First-principles data

When KLaF4 [P4/mmm] is calculated with r2SCAN meta-GGA, the V/N is 17 A^3/atom.
We ran r2SCAN meta-GGA on Be$_{3}$As$_{2}$O$_{6}$ [I-43m] and found that its V/N is 11 A^3/atom.
When ReRh$_{2}$Ir [P4mm] is calculated with r2SCAN meta-GGA, the V/N is 14 A^3/atom.
We ran r2SCAN meta-GGA on SrZrO3 [Pnma] and found that its V/N is 14 A^3/atom. Experiment gives SrZrO3 (Pnma) a volume of 13.79 Å³/atom (diffraction).
We ran r2SCAN meta-GGA on CaRhSi [P21/c] and found that its V/N is 19 A^3/atom.
We ran r2SCAN meta-GGA on NiPtGe [P-62m] and found that its V/N is 14 A^3/atom.
When LaBi$_{3}$O$_{4}$I$_{4}$ [Amm2] is calculated with vdW-DF3-opt2, the V/N is 25 A^3/atom.
We ran r2SCAN meta-GGA on ZnPtV$_{2}$O$_{8}$ [Pmma] and found that its V/N is 12 A^3/atom.
When GaAlPS [P-3m1] is calculated with optB86b-vdW, the V/N is 21 A^3/atom.
When CsPb$_{4}$LaF$_{12}$ [C2/m] is calculated with r2SCAN meta-GGA, the V/N is 18 A^3/atom.
When YZrF$_{7}$ [P2$_{1}$] is calculated with r2SCAN meta-GGA, the V/N is 15 A^3/atom.
We ran r2SCAN meta-GGA on HfSi$_{2}$PoO$_{8}$ [C2/m] and found that its V/N is 13 A^3/atom.